monoclinic CuO (C2/c): calculated and measured properties

### Electronic dielectric constant
| source | value | notes |
|---|---|---|
| r2SCAN+U with independent particles and r2SCAN+U's gap | 6.55 | calculated |
| HSE06, on the structure from r2SCAN+U | 5.21 | calculated |
| lab | 6.45 | polycrystal, ellipsometry |

### Highest zone-center phonon (calculated without LO-TO splitting)
| source | value | notes |
|---|---|---|
| vdW-DF2 | 490 cm⁻¹ | calculated |
| rVV10 | 518 cm⁻¹ | calculated |
| BEEF-vdW | 500 cm⁻¹ | calculated |
| optB86b-vdW | 527 cm⁻¹ | calculated |
| r²SCAN | 616 cm⁻¹ | calculated |
| r2SCAN0 | 703 cm⁻¹ | calculated |
| revPBE | 505 cm⁻¹ | calculated |
| PBE | 518 cm⁻¹ | calculated |
| LDA | 560 cm⁻¹ | calculated |
| SCAN | 646 cm⁻¹ | calculated |
| r2SCAN+D3 | 624 cm⁻¹ | calculated |
| r2SCAN+U | 648 cm⁻¹ | calculated |
| PBEsol | 541 cm⁻¹ | calculated |
| BLYP | 503 cm⁻¹ | calculated |
| lab | 633.5 cm⁻¹ | monoclinic tenorite, powder, in situ Raman |

### Shear modulus
| source | value | notes |
|---|---|---|
| r2SCAN+U | 29 GPa | calculated |
| r2SCAN+U+rVV10 | 35 GPa | calculated |
| lab | 47 GPa | polycrystal, measured elastic data extrapolated to full density |

### Cohesive energy
| source | value | notes |
|---|---|---|
| r2SCAN+rVV10 | 4.28 eV/atom | calculated |
| r²SCAN | 4.13 eV/atom | calculated |
| lab | 3.8272 eV per atom | monoclinic, 0 K |
| lab | 741 kJ/mol, or 3.84 eV per atom | heats of formation |

### Formation energy
| source | value | notes |
|---|---|---|
| PBE | -0.57 eV/atom | calculated |
| LDA | -0.798 eV/atom | calculated |
| MS2 | -0.672 eV/atom | calculated |
| r²SCAN | -0.761 eV/atom | calculated |
| LAK | -0.932 eV/atom | calculated |
| SCAN | -0.806 eV/atom | calculated |
| HSE06+D3 | -0.646 eV/atom | calculated |
| HSEsol | -0.737 eV/atom | calculated |
| HSE06 | -0.707 eV/atom | calculated |
| optB88-vdW | -0.761 eV/atom | calculated |
| r2SCAN0 | -0.94 eV/atom | calculated |
| RPBE | -0.459 eV/atom | calculated |
| PBEsol | -0.61 eV/atom | calculated |
| PBE+D3 | -0.531 eV/atom | calculated |
| lab | -157.3 kJ/mol, or -0.8152 eV/atom | formation enthalpy, tenorite, 298 K |
| lab | -157 kJ/mol, or -0.814 eV/atom | formation enthalpy, 298 K |

### Young's modulus
| source | value | notes |
|---|---|---|
| r2SCAN+U+rVV10 | 97 GPa | calculated |
| r2SCAN+U | 80 GPa | calculated |
| lab | 125 GPa | polycrystal, measured elastic data extrapolated to full density |

### Density
| source | value | notes |
|---|---|---|
| r2SCAN+U | 6.22 g/cm³ | calculated |
| r2SCAN+U+rVV10 | 6.42 g/cm³ | calculated |
| HSE06 | 6.09 g/cm³ | calculated |
| r²SCAN | 6.126 g/cm³ | calculated |
| lab | 6.45 g/cm³ | 298 K |

### Volume
| source | value | notes |
|---|---|---|
| revPBE+D3 | 10.87 Å³/atom | calculated |
| revPBE | 11.49 Å³/atom | calculated |
| HSE06 | 10.84 Å³/atom | calculated |
| MS2 | 10.82 Å³/atom | calculated |
| LDA | 10.27 Å³/atom | calculated |
| r2SCAN+D4 | 10.67 Å³/atom | calculated |
| r²SCAN | 10.76 Å³/atom | calculated |
| AM05 | 10.74 Å³/atom | calculated |
| PBE | 11.2 Å³/atom | calculated |
| BLYP | 11.64 Å³/atom | calculated |
| vdW-DF-cx | 10.8 Å³/atom | calculated |
| PBEsol | 10.67 Å³/atom | calculated |
| vdW-DF3-opt2 | 10.93 Å³/atom | calculated |
| optB88-vdW | 11.1 Å³/atom | calculated |
| lab | 9.85 Å³/atom | diffraction |
| lab | 10.13 Å³/atom | diffraction |
| lab | 10.11 Å³/atom | diffraction |
| lab | 10.13 Å³/atom | diffraction |